DFT results

Crystal	Symmetry	System	Theory	Theoretical band gap [eV]	experiment
cubic HfO2	Fm-3m	-	GW (G₀W₀@PBE)	5.21	HfO2 (monoclinic, P21/c): band gap 5.8 eV
α-CsCl	Pm-3m	+1.5% biaxial strain in the (001) plane	GW (G₀W₀@LDA)	7.69	unstrained CsCl (CsCl type, Pm-3m): band gap 8.3 eV (mostly low-temperature values)
YBiTeSe	R3m	-	LDA	0.00	-
orthorhombic ZrNBr	Pmmn	+1.6% isotropic strain within the (001) plane	r2SCAN+D3(BJ)	2.07	-
BaTiO3	P63/mmc	-	PBE	1.64	BaTiO3 (tetragonal, P4mm): band gap 3.2 eV (approximate)
α-NaS	-	under uniaxial strain of -3% in the [1-100] direction	r²SCAN	1.10	-
CdSnO2	P4mm	at 2 GPa	HSE06	0.94	-
tetragonal YTaO4	P-4m2	-	GW (G₀W₀@PBE)	3.66	YTaO4 (phase not stated): optical gap 5.2 eV (luminescence excitation spectrum)
B2AsSb	P-4m2	+1% biaxial strain in the (001) plane	GW (G₀W₀@PBE)	1.30	-
wurtzite CuCl	P63mc	-0.8% uniaxial strain along [1-100]	GFN1-xTB (tight binding)	1.78	unstrained CuCl (zincblende, F-43m): band gap 3.4 eV
trigonal In5AlN6	P31m	-	r²SCAN	0.64	-
tetragonal ordered Zn0.5Cd0.5O	P4/mmm	-	LDA	0.00	-
Sn2Ge2SeTe3	Pm	-0.5% biaxial strain in the (001) plane	GW (G₀W₀@PBE)	0.42	-
orthorhombic ZrSi2O6	C222	P = 3 GPa	LDA	4.85	-
tetragonal ordered KTa0.5Nb0.5O3	P4/mmm	under uniaxial strain of +3% in the [100] direction	HSE06	2.88	unstrained KTa0.5Nb0.5O3 (alloy): band gap 3.6 eV
β-Si3N4	P63/m	started as P63/m	r²SCAN	4.92	Si3N4 (amorphous): band gap 5.0 eV (approximate value)
strontiofluorite (SrF2)	-	+0.5% isotropic strain within the (110) plane	HSEsol	8.95	-
orthorhombic TiSiO4	Cmmm	-0.75% isotropic strain within the (001) plane	HSEsol	2.60	-
GeSnO3	Pm-3m	-	HSE06	3.03	-
trigonal Ga5InP6	P3m1	-	HSE06@PBE	1.96	-
tetragonal HfS2	P4_2/nmc	-	HSE06@PBE	1.52	HfS2 (1T layered, P-3m1): band gap 2.0 eV
orthorhombic ordered Mg2Hf0.5Ti0.5O4	P222_1	+2.4% isotropic strain within the (001) plane	HSE06	5.32	-
monoclinic ordered W0.5Mo0.5Se1.75Te0.25	Pm	-2% isotropic strain within the (001) plane	PBE0@PBE	1.87	-
monoclinic GeCO4	Cc	-	HSE06@PBE	5.45	-